DFT results

* Mg2SnPI3 (space group P4/mmm): DFT-LDA V/N 28.3 Å^3/atom
* ordered Hf0.5Zr0.5 (space group P-6m2): r²SCAN V/N 22.9 Å^3/atom
* CsCl-type cesium bromide (space group Pm-3m), at 3 GPa: DFT-LDA V/N 32.0 Å^3/atom
* HfCrC (space group Pnma): MACE-MPA-0 (machine-learned potential) V/N 13.0 Å^3/atom
* CSi3 (space group P-4m2): GGA-PBE V/N 14.9 Å^3/atom
* MoN (space group P63/mmc), -3% uniaxial strain along [0001]: PET-OMAD-S (machine-learned potential) V/N 9.7 Å^3/atom [experimental value: unstrained MoN (P63mc): volume 10.01 Å³/atom (diffraction)]
* wurtzite indium nitride: r²SCAN V/N 15.6 Å^3/atom [experimental value: volume 15.39 Å³/atom (diffraction)]
* rock salt tantalum carbide: GGA-PBE V/N 11.2 Å^3/atom [experimental value: volume 11.04 Å³/atom (diffraction)]
* SnZnLi2S4 (space group I-42m), +0.75% uniaxial strain along [100]: GGA-PBE V/N 21.7 Å^3/atom
* Sr2ZrTiO6 (space group I4/m), -0.75% biaxial strain in the (001) plane: GGA-PBE V/N 13.1 Å^3/atom
* Co6FeMnSi8 (space group R3): GGA-PBEsol V/N 10.7 Å^3/atom
* ordered Cd0.5Zn0.5Se (space group R3m), +4.5% biaxial strain in the (0001) plane: Stillinger-Weber (force field) V/N 26.5 Å^3/atom
* Ti3HfGe2Si6 (space group P2): PET-OMAD-S (machine-learned potential) V/N 14.8 Å^3/atom
* ordered SnS1.25Se0.75 (space group Cm), Cm order with 54% unlike pairs: PBE+D3(BJ) V/N 23.7 Å^3/atom
* AlMn7Sc4 (space group P-3m1), -2% uniaxial strain along [11-20]: PET-OMAD-S (machine-learned potential) V/N 13.7 Å^3/atom
* Al2GaPAs2 (space group Imm2): DFT-LDA V/N 21.6 Å^3/atom
* cubic SrZrO3 (space group Pm-3m), at 6 GPa: PET-MAD-S 1.6 (machine-learned potential) V/N 13.7 Å^3/atom [experimental value: SrZrO3 (Pnma) at ambient pressure: volume 13.79 Å³/atom (diffraction)]
* wurtzite zinc selenide: PBE+D3(BJ) V/N 22.9 Å^3/atom [experimental value: volume 22.39 Å³/atom (diffraction)]
* zinc blende aluminum arsenide (space group F-43m), +0.75% biaxial strain in the (001) plane: PET-OMat-S (machine-learned potential) V/N 23.7 Å^3/atom [experimental value: unstrained AlAs (F-43m): volume 22.67 Å³/atom (diffraction)]
* ordered Sn1.5Ge1.5As4 (space group R3): GGA-PBE V/N 26.1 Å^3/atom
* Zn3Hf (space group Pm-3m): GGA-PBEsol V/N 15.7 Å^3/atom
* ZrHfGe2O8 (space group P422), -1.2% biaxial strain in the (001) plane: PET-OMAD-S (machine-learned potential) V/N 10.0 Å^3/atom
* I-AuBr (space group I41/amd), +2% biaxial strain in the (110) plane: PET-OMat-S+D3(BJ) (machine-learned potential) V/N 28.3 Å^3/atom [experimental value: unstrained AuBr (I41/amd): volume 27.85 Å³/atom (diffraction)]
* NiFe3O4 (space group Pmmm), -2% biaxial strain in the (001) plane: PET-OMat-S (machine-learned potential) V/N 10.2 Å^3/atom
* VInLi4O6 (space group Cm), +1% biaxial strain in the (001) plane: GGA-PBEsol V/N 11.6 Å^3/atom
* MoTiC (space group R3m): GGA-PBE V/N 12.8 Å^3/atom
* rock salt barium telluride: GGA-PBEsol V/N 42.2 Å^3/atom [experimental value: volume 42.62 Å³/atom (diffraction)]
* ordered Mg0.5Zn0.5 (space group P-6m2), +1.5% biaxial strain in the (0001) plane: GGA-PBEsol V/N 17.8 Å^3/atom
* InLiCl4 (space group R-3m), at 6 GPa: PET-OMAD-S (machine-learned potential) V/N 19.2 Å^3/atom
* Ta2MoWS8 (space group P3m1), at 2 GPa: PBE+D3(BJ) V/N 17.5 Å^3/atom
* O'3-sodium nickel oxide (space group C2/m): r²SCAN (remark: not the ground state) V/N 9.8 Å^3/atom [experimental value: volume 9.98 Å³/atom (diffraction)]
* Ga4Se3S (space group P3m1): PBEsol+D3 V/N 23.0 Å^3/atom